Simulation summary

r²SCAN run on CaH2 in Fm-3m finished: computed least direct gap = 3.45 eV
r²SCAN run on MoC2 in P321 finished: energy of formation = 0.12 eV/atom
r2SCAN+U run on Co3Cu2O4 in P1 finished: largest atomic moment = 2.48 μB, magnetisation = 0.00 T, lead of parallel spins over the best other order = -65 meV per magnetic atom
HSE06 run on CrPbO4 in Pnma finished: computed least direct gap = 2.96 eV; vs experimental value: CrPbO4 (monazite, monoclinic P21/n, P21/c): band gap = 2.3 eV (optical absorption)
r²SCAN run on MgCuOF2 in P63/mmc (remark: the magnetic order is undecided) finished: net moment = 0.05 μB/atom
r2SCAN+rVV10 run on GaGeBi2 in P-3m1 finished: volume = 32.0 Å³/atom
r²SCAN run on Mg2SiO4 in Imm2 finished: computed least direct gap = 5.09 eV; vs experimental value: Mg2SiO4 (forsterite, Pnma): band gap = 8.7 eV (300 K, normal-incidence specular reflectance)
r²SCAN run on AlTi in Pmma finished: largest atomic moment = 0.72 μB, magnetisation = 0.00 T, size of the spin polarisation at Fermi level = 0.00 %, lead of parallel spins over the best other order = -24.3 meV per magnetic atom
PET-OMat, harmonic, on a structure that the potential relaxed and DFT didn't run on BiFe in P-1 finished: lowest optical phonon at Γ (negative if imaginary) by a learned potential = 3 cm⁻¹, highest phonon at Γ without the LO shift by a learned potential = 317 cm⁻¹, lowest phonon among the waves that double the cell (negative if imaginary) by a learned potential = 2 cm⁻¹, top of the phonon spectrum by a learned potential = 317 cm⁻¹
PET-OMat, harmonic, on a structure that the potential relaxed and DFT didn't run on Au4TiLa2O2 in I4/mmm finished: lowest optical phonon at Γ (negative if imaginary) by a learned potential = 46 cm⁻¹, highest phonon at Γ without the LO shift by a learned potential = 407 cm⁻¹, lowest phonon among the waves that double the cell (negative if imaginary) by a learned potential = 26 cm⁻¹, most imaginary phonon (negative, or 0 if there is none) by a learned potential = 0 cm⁻¹, top of the phonon spectrum by a learned potential = 442 cm⁻¹, mean phonon frequency by a learned potential = 150 cm⁻¹
r²SCAN run on WHfBaO6 in Pnnm finished: computed band gap = 3.11 eV
r²SCAN run on MoNb2O6 in Pna21 finished: density = 5.96 g/cm³, energy above competing phases = 24 meV/atom, cohesive energy = 6.52 eV/atom
r2SCAN+U+rVV10 run on YVI5 in Cmcm finished: largest atomic moment = 2.66 μB, magnetisation = 0.00 T, lead of parallel spins over the best other order = -12 meV per magnetic atom
r2SCAN+rVV10 run on Mg2P2O7 in P42/ncm finished: bulk modulus = 44 GPa
HSE06 with spin-orbit coupling run on SnGaCuGeAs4 in I-4 finished: computed band gap = 0.13 eV
r2SCAN+rVV10 run on AgNi3As3 in Pmmn finished: computed band gap = 0.00 eV
r²SCAN run on CoSr2N2 in I4/mmm finished: bulk modulus = 76 GPa
r²SCAN run on Fe2Mg8O11 in C222 finished: volume = 9.7 Å³/atom
r2SCAN+U run on MnNiO2 in Pnnm finished: largest altermagnetic splitting = 0.28 eV, mean altermagnetic splitting = 0.066 eV, lead of the best altermagnetic order over the best other = 6.0 meV per magnetic atom
r²SCAN run on NiPa2C2 in I4/mmm finished: volume = 15.3 Å³/atom
r²SCAN run on YGeN2 in Pmm2 finished: density = 5.71 g/cm³, cohesive energy = 5.31 eV/atom
r²SCAN run on Li2B3H11 in P1 finished: computed least direct gap = 6.77 eV
r²SCAN run on Sc2Fe3Sn in P-3m1, no spin finished: energy of formation = 0.46 eV/atom
r²SCAN run on CaSe in P63/mmc finished: energy of formation = -2.18 eV/atom; vs experimental value: CaSe (Fm-3m): formation enthalpy = -383.1 kJ/mol (powder, 298.15 K, recalculated from old calorimetry, sample of doubtful quality, solution calorimetry)